- MoCd$_{4}$ (space group No. 229), on the lattice of MoIn4: HSE net moment 0.8 μB/atom
- Ta$_{2}$CrRh$_{9}$ (space group No. 164): optB88-vdW net moment 0.1 μB/atom
- Fe$_{4}$Ir (space group No. 87): vdW-DF-C09 net moment 2.2 μB/atom
- Heusler GdPd$_{2}$In, -1% biaxial strain in the (001) plane: PBEsol+U+SOC net moment 1.8 μB/atom
- BaMnGe (space group No. 129), -1% biaxial strain in the (100) plane: LDA net moment 1.1 μB/atom
- TlCoCl3 (space group P63/mmc), -1.6% biaxial strain in the (10-10) plane: TM net moment 0.6 μB/atom
- Mg2Sc2MoWO8 (space group C2/m), -1.5% uniaxial strain along [010]: r²SCAN+D3(BJ)-ATM (remark: not the ground state) net moment 0.0 μB/atom
- LiReCl$_{6}$ (space group No. 12): rVV10 net moment 0.2 μB/atom
- FeAuNi (space group No. 107): MN15-L net moment 1.3 μB/atom
- Heusler FeCo$_{2}$Ge (space group No. 225), +1.2% uniaxial strain along [110]: LAK net moment 1.5 μB/atom; vs measured: unstrained FeCo2Ge (full-Heusler, Fm-3m): saturation moment per atom 1.425 μB
- KMnSe2 (space group I-4m2): r²SCAN net moment 1.0 μB/atom
- cubic Laves phase YbCo$_{2}$, +3% biaxial strain in the (001) plane: LDA (remark: 4f moments left out) net moment 0.5 μB/atom
- MnFe2Si (space group Fm-3m), +1.6% biaxial strain in the (110) plane: HSE net moment 2.2 μB/atom; vs measured: unstrained MnFe2Si (Fm-3m): saturation moment per atom 0.65 μB (magnetization)
- Ce$_{3}$GaN (space group No. 221): GGA-PBEsol net moment 0.3 μB/atom
- Au$_{3}$CoNi$_{2}$O$_{6}$ (space group No. 12): r²SCAN (remark: not the ground state) net moment 0.2 μB/atom
- Ti2CoH2 (space group I4/mmm): GGA-PBEsol net moment 0.2 μB/atom
- cubic antiperovskite Mn3AgN: AM05 (remark: not the ground state) net moment 2.0 μB/atom
- Co$_{3}$CuAl$_{2}$ (space group No. 99): r²SCAN net moment 0.5 μB/atom
- Ti$_{2}$AlCu (space group No. 123), on the lattice of Ti2AlAg: LDA net moment 0.0 μB/atom
- LaMnCoGe$_{2}$ (space group No. 119): GGA-PBEsol net moment 0.4 μB/atom
- GdKO2 (space group R-3m): HSE12s net moment 1.8 μB/atom
- HfTiMn$_{4}$ (space group No. 216): PBEsol+SOC net moment 0.4 μB/atom
- LaGdGa$_{2}$Al$_{6}$ (space group No. 38): HISS net moment 0.7 μB/atom
- TaVGe (space group No. 189): r²SCAN net moment 0.4 μB/atom
- CuAgTe4O10 (space group P-1): r²SCAN+D3(BJ) net moment 0.0 μB/atom
- Ca$_{3}$Fe$_{2}$PbO$_{9}$ (space group No. 164), on the lattice of Ba3Fe2PbO9: HSE12s net moment 0.5 μB/atom
- PtNi$_{5}$ (space group No. 187), +1.5% biaxial strain in the (0001) plane, other dimensions held: PBEsol+SOC net moment 0.6 μB/atom
- Pb$_{2}$Mn$_{2}$S$_{3}$Te (space group No. 6): HSEsol net moment 0.0 μB/atom
- manganese(II) telluride (space group No. 36): r²SCAN net moment 0.0 μB/atom
- MnIn (space group No. 191), -2% uniaxial strain along [11-20]: optB86b-vdW net moment 1.5 μB/atom
- BaMnSO (space group No. 11), +2% biaxial strain in the (010) plane, other dimensions held: HSE net moment 0.0 μB/atom
- Fe$_{3}$Ga (space group No. 71), +1% uniaxial strain along [010]: PBEsol+SOC net moment 1.7 μB/atom